First-principles data

With DFT (PBE), we obtain for a TiTa2Si6(001) slab (C222, orthorhombic) (6.6 Å thick) a density of states within about 0.2 eV of the Fermi level of 0.975 states/eV per atom. With DFT-LDA, we obtain for an Al2PAs(11-20) slab (R3m, rhombohedral) (7.9 Å thick) (remark: doubtful: it includes the strain energy of another functional's geometry) a surface energy of 0.96 J/m2. Calculations on Zr3MoC4 (C2/m) with r²SCAN+rVV10 (remark: doubtful: it includes the strain energy of another functional's geometry) yield a formation energy of -0.80 eV/atom. With HSE06@PBE, we obtain for a wurtzite InP(10-10) slab (P6_3mc, hexagonal) (7.3 Å thick) an electron affinity of 3.86 eV. In experiments on InP (zincblende, F-43m), the electron affinity is 4.37 eV. Calculations on the (100) surface of Ru2Si (Pnma) (5.2 Å film) with DFT (PBEsol) yield a work function of 4.48 eV. Calculations on Ti2GeNi3 (C2, monoclinic) with DFT (PBEsol) yield a volume of 12.5 Å³/atom. With DFT (PBEsol), we obtain for Ga substituting for Ge (site 2 of 2) in Pt3PdGe2Si2 (Pm) (12.5% Ga) a density of states within about 0.4 eV of the Fermi level of 0.251 states/eV per atom. With DFT (PBEsol), we obtain for O at the N position (site 3 of 4) in GeSi2N4 (P2_1/m, monoclinic) (substituted fraction x = 1/16) a lattice constant a of 7.832 Å, a lattice constant b of 2.959 Å, a lattice constant c of 7.829 Å, a mean distance from the doped site to its 3 nearest neighbours of 1.884 Å and a change in volume per atom of 2.035 %. Calculations on the (100) surface of IrO2 (P42/mnm) (6.8 Å film) with MACE-MPA-0 (machine-learned potential) yield a surface energy of 1.70 J/m2. Calculations on rock-salt LaSe (Fm-3m) with DFT (PBEsol) yield a volume of 27.3 Å³/atom. When it is measured, the volume is 27.60 Å³/atom (diffraction). With DFT-LDA, we obtain for Fe4AlGeO8 (F-43m, cubic) a density of states within about 0.4 eV of the Fermi level of 0.431 states/eV per atom, a spin polarisation near the Fermi level of -89.23 % and a largest spin moment on one atom of 3.481 μB. With PET-OMat-S (machine-learned potential), we obtain for a neutral Fe-on-Zr antisite in C15 ZrFe2 (Fd-3m, cubic) (Fe-rich case, periodic cell with 24 atoms) a formation energy of 0.10 eV. Calculations on rhombohedral GeSe (R3m) with DFT (PBEsol) (remark: doubtful: it includes the strain energy of another functional's geometry) yield a formation energy of -0.24 eV/atom. Experimentally, GeSe (Pnma) has a formation enthalpy of -50.3 kJ/mol (298.15 K, fluorine combustion calorimetry). With DFT-LDA, we obtain for Cl substituting for S (site 1 of 3) in WMoS3Te (P3m1) (16.7% Cl) (remark: doubtful) a net spin moment of the cell of 0.000 μB and a largest spin moment on one atom of 0.000 μB. With DFT (PBE), we obtain for Sn substituting for Al in RuAl2 (P4/mmm) (1 in 16) a density of states within about 0.4 eV of the Fermi level of 0.374 states/eV per atom. With DFT-LDA, we obtain for CsCl-type IrAl (remark: doubtful) a density of states within about 0.2 eV of the Fermi level of 0.254 states/eV per atom.